{"formula": "CaMg2Sb2", "sg": "P-3m1", "case": "+1.2% uniaxial strain along [1-100]", "xc": "GW (G₀W₀@PBE)", "computed E_g (direct) [eV]": 1.921}
{"formula": "cubic Ba2BiTaO6", "sg": "Fm-3m", "case": "+3% uniaxial strain along [111]", "xc": "r²SCAN", "hole conductivity effective mass (directional harmonic mean) [m0]": 0.366, "strain energy per atom [meV atom⁻¹]": 4.617, "uniaxial tensile stress (negative in compression) [GPa]": 2.933}
{"formula": "NbVN2", "sg": "Pmma", "case": "+1.5% biaxial strain in the (010) plane", "xc": "GGA-PBEsol", "density of states N(E) averaged over approximately E_F ± 0.2 eV [states/eV per atom]": 0.326}
{"formula": "MoNiP₂", "sg": "No. 164", "case": "biaxially strained by +1.6% in the (0001) plane", "xc": "r²SCAN", "density of states N(E) averaged over approximately E_F ± 0.2 eV [states/eV per atom]": 0.266}
{"formula": "InScNP", "sg": "P3m1", "case": "+2.25% biaxial strain in the (0001) plane, other dimensions held", "xc": "GGA-PBE", "remark": "doubtful", "ε_s": 17}
{"formula": "open-framework Si (Si24)", "case": "P = 6 GPa", "expt.": "Si (Fd-3m) at ambient pressure: volume = 20.02 Å³/atom (300 K, diffraction)", "xc": "spline MEAM (force field)", "mean atomic volume [A^3/atom]": 20}
{"formula": "B2 RhAl", "xc": "GGA-PBEsol", "density of states N(E) averaged over approximately E_F ± 0.2 eV [states/eV per atom]": 0.276, "mean magnitude of the group velocity on the Fermi surface [10⁵ m/s]": 5.632}
{"formula": "Fe", "sg": "No. 225", "expt.": "Fe (Im-3m): longitudinal speed of sound = 5957 m/s, or 5.957 km/s (293 K, soft iron); Fe (α, bcc, Im-3m): Poisson's ratio = 0.28; Fe (γ, Fm-3m): ordered moment = 0.7 μB (for Fe, neutron diffraction)", "xc": "GGA-PBEsol", "remark": "doubtful", "C12 [GPa]": 220.4, "maximum spin magnetic moment on a single atom [Bohr magnetons]": 0.416, "ν (Hill average)": 0.238, "polycrystalline longitudinal sound velocity [km s⁻¹]": 7.655}
{"formula": "MgIn₃", "sg": "No. 221", "xc": "GGA-PBEsol", "enthalpy of formation [eV per atom]": -0.1}
{"formula": "CdSnO3", "sg": "C2/m", "case": "-1% biaxial strain in the (001) plane", "xc": "DFT-LDA", "longest center-to-vertex distance in the O coordination polyhedron [Å]": 2.185, "out-of-plane strain ε_⊥ for the (001) orientation [%]": 1.616}
{"formula": "W2NbC3", "sg": "Immm", "xc": "GGA-PBE", "density ρ [g/cm³]": 12.80, "mean nearest-neighbor separation [Å]": 2.192, "lattice parameter a [Å]": 3.115, "lattice parameter b [Å]": 4.419, "cell length c [Å]": 9.359, "⟨d⟩ from the W site to its 6 NNs [Å]": 2.198}
{"formula": "Sr₂ZrNbO₆", "sg": "No. 123", "xc": "r²SCAN", "density of states N(E) averaged over approximately E_F ± 0.2 eV [states/eV per atom]": 0.221}
{"formula": "NbW₃Se₈", "sg": "No. 187", "case": "biaxially strained by +1% in the (0001) plane", "xc": "GFN1-xTB (tight binding)", "density of states N(E) averaged over approximately E_F ± 0.4 eV [states/eV per atom]": 0.305, "strain energy per atom [meV atom⁻¹]": 2.077, "⟨σ_∥⟩ (tension positive) [GPa]": 1.727}
{"formula": "double perovskite Cs₂NaInCl₆", "expt.": "a = 10.53 Å (cubic double perovskite, 300 K, powder X-ray diffraction refinement)", "xc": "GGA-PBEsol", "lattice parameter a [Å]": 10.49, "density ρ [g/cm³]": 3.541, "mean nearest-neighbor separation [Å]": 2.776}
{"formula": "MnP-type NiSi", "sg": "Pnma", "case": "-1% uniaxial strain along [010]", "expt.": "unstrained NiSi (Pnma): volume = 12.15 Å³/atom (diffraction)", "xc": "GFN1-xTB (tight binding)", "remark": "doubtful: it relaxed to a cell whose proportions differ from the given one's by over 8%", "mean atomic volume [A^3/atom]": 14}
{"formula": "cobalt pentlandite (Co₉S₈)", "case": "(001)-plane biaxial strain: +2.25%, cell clamped out of plane", "xc": "GGA-PBE", "mean nearest-neighbor separation [Å]": 2.170, "minimum first-shell coordination distance d_min of S [Å]": 2.130, "longest center-to-vertex distance in the S coordination polyhedron [Å]": 2.427}
{"formula": "NiIBr", "case": "sheet", "xc": "GGA-PBE", "remark": "doubtful", "electron affinity [eV]": 4.5}
{"formula": "ordered HfS₀.₂₅Se₁.₇₅", "sg": "No. 8", "case": "biaxially strained by -1.2% in the (100) plane", "xc": "LAK", "hole conductivity effective mass (directional harmonic mean) [m0]": 0.283}
{"formula": "hcp Ni", "sg": "No. 194", "case": "uniaxially strained by +1.6% along [11̄00], zero transverse strain", "expt.": "unstrained Ni (Fm-3m): saturation moment per atom = 0.6 μB (bulk)", "xc": "GGA-PBEsol", "net magnetic moment μ [Bohr magnetons per atom]": 0.6}
{"formula": "LuNi4Sn", "sg": "F-43m", "case": "+1.5% biaxial strain in the (001) plane, other dimensions held", "xc": "GGA-PBE", "density of states N(E) averaged over approximately E_F ± 0.2 eV [states/eV per atom]": 0.921, "strain energy per atom [meV atom⁻¹]": 5.612, "⟨σ_∥⟩ (tension positive) [GPa]": 4.186}
{"formula": "MoSSe", "sg": "No. 187", "case": "biaxially strained by -0.75% in the (0001) plane", "xc": "SevenNet-0+D3(BJ) (machine-learned potential)", "mean atomic volume [A^3/atom]": 18}
{"formula": "2H-YCuO₂", "sg": "No. 194", "case": "P = 12 GPa", "xc": "GGA-PBE", "dilatation ΔV/V [%]": -8.481}
{"formula": "HfSnSe₄", "sg": "No. 164", "xc": "optB88-vdW", "computed band-gap energy [eV]": 0.4}
{"formula": "Al3PSb2", "sg": "P3m1", "xc": "GGA-PBE", "remark": "doubtful: the gap is so narrow that the bands may be crossed or inverted", "computed E_g (direct) [eV]": 0.068}
{"formula": "Cu4ICl3", "sg": "P-43m", "case": "-2% biaxial strain in the (111) plane", "xc": "MACE-MPA-0 (machine-learned potential)", "remark": "without LO-TO splitting", "ω_max(Γ) [cm^-1]": 204}
{"formula": "L12 Au₃Ag", "sg": "No. 221", "xc": "r²SCAN", "ν (Hill average)": 0.416, "polycrystalline longitudinal sound velocity [km s⁻¹]": 3.251, "isotropic aggregate V_S [km s⁻¹]": 1.230, "θ_D from the mean sound velocity [K]": 159.5}
{"formula": "BaSrZr₂O₆", "sg": "No. 123", "case": "biaxially strained by -1.6% in the (110) plane", "xc": "rigid-ion Morse (force field)", "mean atomic volume [A^3/atom]": 14}
{"formula": "Ti7NbC4", "sg": "R3m", "case": "+2.4% biaxial strain in the (10-10) plane, other dimensions held", "xc": "GGA-PBE", "mean nearest-neighbor separation [Å]": 2.124, "minimum first-shell coordination distance d_min of Ti [Å]": 2.101, "longest center-to-vertex distance in the Ti coordination polyhedron [Å]": 2.148}
{"formula": "BiScO₃", "sg": "No. 221", "case": "fixed BiAlO₃ cell", "xc": "GGA-PBEsol", "mean nearest-neighbor separation [Å]": 2.036, "⟨d⟩ from the Sc site to its 6 NNs [Å]": 1.880}
{"formula": "CsCl-type ZrRh", "xc": "MACE-MPA-0 (machine-learned potential)", "incompressibility [GPa]": 160}
{"formula": "CuAu-ordered Ga₀.₅Al₀.₅N", "case": "-2% axial strain in the [001] direction", "xc": "PET-OMat-S (machine-learned potential)", "strain energy per atom [meV atom⁻¹]": 2.449, "uniaxial tensile stress (negative in compression) [GPa]": -3.450}
{"formula": "In₂GaAlP₄", "sg": "No. 160", "case": "+1.2% axial strain in the [112̄0] direction", "xc": "GFN1-xTB (tight binding)", "mean atomic volume [A^3/atom]": 24}